DFT results

Task: estimate the DFT (r2SCAN) result for the cesium lithium indium iodide Cs₂LiInI₄ (space group No. 10).
Answer: ΔH_f -1.42 eV per atom

Q: What does hybrid DFT (HSE06) give for the Mg-In-Sc-Cu compound MgIn₂Sc₃Cu₆ (space group No. 71)?
A: The ΔH_f is -0.33 eV per atom.

Q: What does DFT (r2SCAN) give for ordered Hf₀.₅Zr₀.₅SnAs (space group No. 99)?
A: The ΔH_f is -0.56 eV per atom.

Task: estimate the BLYP result for the La-In compound La₃In₂ (space group No. 71) (remark: doubtful: it relaxed to a cell whose proportions differ from the given one's by over 8%).
Answer: ΔH_f -0.39 eV per atom

Task: estimate the LAK result for the Pd-Au-In compound PdAuIn₄ (space group No. 123) (remark: doubtful: it includes the strain energy of another functional's geometry).
Answer: ΔH_f -0.33 eV per atom

Task: estimate the hybrid DFT (HSE06) result for Na₂CN₂ (space group No. 12).
Answer: ΔH_f -0.49 eV per atom

Q: What does PET-OMat-S (machine-learned potential) give for the La-Sn compound LaSn₂ (space group No. 227)?
A: The ΔH_f is -0.48 eV per atom.

Q: What does DFT-PBEsol give for the Ta-Ru-Al compound TaRu₅Al₄ (space group No. 123)?
A: The ΔH_f is -0.63 eV per atom.

Task: estimate the MS1 result for the magnesium niobium sulfide Mg₂Nb₂S₇ (space group No. 12).
Answer: ΔH_f -0.97 eV per atom

Q: What does HSE06+D3(BJ) give for Zr3SeTe5 (space group P3m1)?
A: The ΔH_f is -1.13 eV per atom.

Task: estimate the hybrid DFT (HSE06) result for the cesium potassium molybdenum chloride Cs₂KMoCl₆ (space group No. 225).
Answer: ΔH_f -1.79 eV per atom

Task: estimate the DFT (r2SCAN) result for the titanium molybdenum aluminum carbide TiMo₅Al₂C₄ (space group No. 156).
Answer: ΔH_f -0.22 eV per atom

Task: estimate the DFT-PBEsol result for ordered Cd₀.₄Hg₀.₄Zn₀.₂Te (space group No. 44).
Answer: ΔH_f -0.28 eV per atom

Task: estimate the MS2 result for Sn₂GePb₂ (space group No. 166).
Answer: ΔH_f 0.20 eV per atom

Q: What does DFT (r2SCAN) give for BaAl2PtSi (space group I4mm)?
A: The ΔH_f is -0.75 eV per atom.

Q: What does WC give for RbICl2 (space group P63/mmc)?
A: The ΔH_f is -1.34 eV per atom.
In experiments on RbICl2 (Pnma), the formation enthalpy is -491.3 kJ/mol (powder, reaction calorimetry with aqueous silver nitrate).

Q: What does SOGGA give for NbReSSe3 (space group P3m1) (remark: doubtful: it includes the strain energy of another functional's geometry)?
A: The ΔH_f is -0.59 eV per atom.

Task: estimate the SevenNet-l3i5 (machine-learned potential) result for the Ir-Au-Zn compound Ir₂AuZn₄ (space group No. 65).
Answer: ΔH_f -0.24 eV per atom

Task: estimate the DFT-PBEsol result for LaSO (space group No. 139).
Answer: ΔH_f -2.69 eV per atom

Task: estimate the PET-MAD-S 1.6 (machine-learned potential) result for Na2Li2Ca4SbAsP2 (space group Pm).
Answer: ΔH_f -1.03 eV per atom

Task: estimate the hybrid DFT (HSE06) result for the Ti-Co-Al compound TiCoAl (space group No. 107).
Answer: ΔH_f -0.28 eV per atom

Task: estimate the r2SCAN+rVV10 result for spinel CdGa2O4 (space group Fd-3m).
Answer: ΔH_f -1.92 eV per atom
Experimentally, it has a formation enthalpy of -1356 kJ/mol (298 K, Kubaschewski's thermochemical tables).

Task: estimate the DFT (r2SCAN) result for the tantalum zirconium tungsten carbide Ta₂ZrWC₂ (space group No. 156).
Answer: ΔH_f -0.56 eV per atom

Q: What does DFT-PBEsol give for the niobium molybdenum silicide NbMoSi (space group No. 69)?
A: The ΔH_f is -0.48 eV per atom.